| Compound | Symmetry | Case | Method | Remark | Result | lab value |
|---|---|---|---|---|---|---|
| Co₄Ag₃Pd | R3̄m | - | WC | doubtful: it includes the strain energy of another functional's geometry | ΔH_f 0.4 eV atom⁻¹ | - |
| ordered Cd₀.₅Hg₀.₅Te | P3m1 | (112̄0) slab, 4.6 Å thick | HSEsol | - | computed VBM–CBM gap 2.6 eV | - |
| full-Heusler LiIrGa₂ | - | (110) slab, 4.3 Å thick | PBEsol | - | mean nearest-neighbour (NN) spacing 2.545 angstrom; z_max − z_min of the slab's atomic positions 2.806 angstrom; smallest interatomic separation 2.469 angstrom | - |
| SnBiSbTe4 | R-3m | sheet, 1 layer | HSE06 | doubtful | E_vac − E_CBM 4.2 eV | - |
| FeCl3 | - | Hf substituting for Fe in a sheet, 1 in 8 | PBE | doubtful | substitutional energy -5.9 eV | - |
| gamma-MoC | - | - | r2SCAN | - | atomic volume 10 Å^3/atom | - |
| BaMn₂P₂ | I4/mmm | Se at the P position, 1 out of 10 | HSE06 | - | cell spin magnetic moment 29.61 μB; largest single-site spin moment (m_max) 3.292 μB | - |
| La2TeI2 | R-3m | - | r²SCAN+D3(BJ) | doubtful: it includes the strain energy of another functional's geometry | ΔH_f -1.9 eV atom⁻¹ | - |
| ScSbSe₂Te | R3m | two-dimensional (2D) nanosheet, N = 2 layers | LDA | doubtful | ionisation energy 5.8 eV | - |
| Si₃C | R3m | Mg at the Si position (next to 3 C), 1 out of 21 | r2SCAN | - | lattice constant a 3.404 angstrom; unit-cell parameter c 17.77 angstrom; average distance from the dopant site to its 3 nearest neighbors 2.284 angstrom; change in average atomic volume 1.271 % | - |
| PbSnSeTe | R3m | (112̄0) slab, 8.8 Å thick | HSEsol | - | E_vac − E_CBM 3.8 eV | - |
| MnP-type PdSi | Pnma | (100) surface, 8.3 Å film | rev-vdW-DF2 | - | electronic DOS in a window of about ±0.2 eV centered on the Fermi energy 0.387 states/eV per atom | - |
| ordered ZnSe₀.₅Te₀.₅ | P3m1 | - | PET-MAD-S 1.6+D3(BJ) (machine-learned potential) | without LO-TO splitting | ω_max(Γ) 214 1/cm | - |
| zinc-blende InP | F-43m | - | PBE+D4 | - | aggregate compressional wave velocity V_P 4.756 km s⁻¹; transverse elastic wave velocity in the polycrystal 2.568 km s⁻¹; Debye temperature from elastic wave velocities 289.8 K | longitudinal speed of sound = 5.13 km/s, transverse speed of sound = 3.1 km/s (zincblende, 300 K), Debye temperature = 420 K |
| ordered InTe₀.₅Se₀.₅ | R3m | - | PET-MAD-S 1.6+D3(BJ) (machine-learned potential) | - | elastic stiffness c44 9.35 GPa; ν (Hill average) 0.273 | - |
| TaNb₂N₃ | Amm2 | - | PBEsol | - | lattice constant a 2.861 angstrom; unit cell dimension b 2.930 angstrom; unit-cell parameter c 15.23 angstrom; density ρ 10.63 g/cm^3; mean nearest-neighbour (NN) spacing 2.208 angstrom; smallest interatomic separation 2.198 angstrom | - |
| ordered AlSe₀.₅S₀.₅ | R3m | two-dimensional (2D) nanosheet, N = 2 layers | PBE+D3(BJ) | doubtful | ionisation energy 5.7 eV | - |
| In₃AsSb₂ | Imm2 | (010) slab, 20.3 Å thick | r2SCAN | - | ionisation energy 4.8 eV | - |
| BaHfO₂ | R3m | - | PBEsol | doubtful | electronic DOS in a window of about ±0.2 eV centered on the Fermi energy 0.260 states/eV per atom | - |
| NiPS₃ | C2/m | - | r²SCAN+rVV10 | not the ground state; doubtful: it includes the strain energy of another functional's geometry | ΔH_f -0.5 eV atom⁻¹ | - |
| TaGeSi | Fdd2 | (010) surface, 10.9 Å film | LDA | - | γ_surf 2.1 J m⁻² | - |
| ordered Sn₀.₂₅Si₀.₇₅C | R3m | (112̄0) slab, 4.8 Å thick | PET-OMAD-S (machine-learned potential) | - | γ_surf 2.3 J m⁻² | - |
| CsLiMoO4 | F-43m | Pb substituting for Li, 1 in 4 | revPBE | - | largest single-site spin moment (m_max) 0.139 μB | - |
| Hf2Se3Te | P3m1 | S substituting for Se (site 3 of 3), 1 in 12 | PBE+D3(BJ) | - | electronic DOS in a window of about ±0.4 eV centered on the Fermi energy 0.174 states/eV per atom | - |
| beta-quartz SiO₂ | - | - | SCAN | - | computed VBM–CBM gap 6.1 eV | SiO2 (P3221): optical gap = 8.5 eV (the onset of absorption, not the exciton's peak, at 80 K, by optical absorption, on a single crystal) |
| HfTaSe₃Te | Pm | neutral Te antisite on the Se site (site 4 of 6), 24-site supercell, all Δμ = 0 relative to the elemental phases | PBE | doubtful: it includes the strain energy of another functional's geometry | defect formation energy 0.9 eV | - |
| Fe2PCl | P4mm | sheet, 2 layers | rev-vdW-DF2 | doubtful | E_vac − E_F 3.8 eV | - |
| Pb₃Si₂GeC₆ | P31m | - | HSE06@PBE | - | computed VBM–CBM gap 1.3 eV | - |
| ordered Hf₀.₅Ti₀.₅O₂ | Pc | (010) slab, 14.2 Å thick | HSE06 | - | E_vac − E_CBM 4.3 eV | - |
| WMoTeS₃ | - | two-dimensional (2D) nanosheet | PBE | doubtful | ionisation energy 4.9 eV | - |
| Ru2Al3 | I4/mmm | (001) surface, 7.2 Å film | PET-OMat-S (machine-learned potential) | - | γ_surf 1.2 J m⁻² | - |
| Sr2TiHfO6 | I4/m | - | r2SCAN | doubtful | direction-averaged hole mass m_h (harmonic mean) 1.874 m₀ | - |